Simulation summary

compound, symmetry, case, experiment, theory, remark, result
GdRhH6, R-3m, -, -, hybrid DFT (HSE06), -, calculated E_gap 1.79 eV
In3BSbAs3, Amm2, -, -, DFT (LDA), -, Debye characteristic temperature from elastic data 265.9 K
A15 V3Ge, Pm-3n, +2.4% shear strain between [001] and [110], -, DFT-PBEsol, -, average DOS within approximately ±0.2 eV of the Fermi level 1.510 states/eV per atom; E_strained − E_unstrained 0.517 meV/atom; τ 1.046 GPa
ordered Ba0.375Sr0.625Ge2, "Pm, No. 6", -, -, DFT (r2SCAN), "doubtful: the cells may differ in a second way, such as a distortion that only some of them made, so their differences needn't come from the stated change", calculated Eg^dir 0.770 eV
tetragonal NbO4Y, -, ε_biax = +1.6% in the (001) plane, unstrained NbO4Y (C2/c): volume = 12.22 Å³/atom (diffraction), r²SCAN-L, -, average volume per atom 12.6 Å³/atom
Bi2S3SbSc6, "C2/m, No. 12", "under uniaxial strain of +1.6% in the [010] direction, other dimensions fixed", -, DFT-PBEsol, -, average DOS within approximately ±0.4 eV of the Fermi level 0.535 states/eV per atom; E_strained − E_unstrained 2.270 meV/atom; uniaxial stress σ (positive in tension) 2.106 GPa
Ta-Ir-Pt-Ni compound TaIrPtNi, "Pmmm, No. 47", -, -, hybrid DFT (HSE06), -, average volume per atom 14.1 Å³/atom
BeMg3S2SeTe, "Cm, No. 8", "under uniaxial strain of +1.6% in the [010] direction, other dimensions fixed", -, DFT (r2SCAN), without LO-TO splitting, ω_max(Γ) 479 cm⁻¹
SrCu2O2, I41/amd, -1.6% uniaxial strain along [110], -, r²SCAN+D4, without LO-TO splitting, ω_max(Γ) 614 cm⁻¹
MgPtCuPb, F-43m, -, -, MS2, -, average DOS within approximately ±0.2 eV of the Fermi level 0.284 states/eV per atom; ⟨vF⟩ 8.603 10⁵ m/s
CaLaSe2 (calcium lanthanum selenide), "P4/mmm, No. 123", -, -, DFT (LDA), -, Debye characteristic temperature from elastic data 298.3 K
BaPdInZn2, I4mm, -, -, DFT-PBEsol, -, average DOS within approximately ±0.2 eV of the Fermi level 0.571 states/eV per atom; arithmetic mean of the Voigt and Reuss shear moduli 11.80 GPa; Young's modulus (Voigt–Reuss–Hill average) 33.21 GPa; elastic stiffness c11 109.3 GPa; elastic stiffness c12 15.91 GPa; elastic stiffness c13 51.56 GPa
NaAgPo, P4/nmm, -, -, SOGGA, -, average volume per atom 26.0 Å³/atom
GaInNSb, "P4/nmm, No. 129", -, -, DFT (LDA), doubtful: it includes the strain energy of another functional's geometry, E_form 0.32 eV/atom
ZrGe2CuN, P4/mmm, -, -, hybrid DFT (HSE06), -, E_form 0.10 eV/atom
ordered TiSnTe0.5S1.5Se2, "P1, No. 1", -, -, MACE-MPA-0 (machine-learned potential), -, compression modulus 8 GPa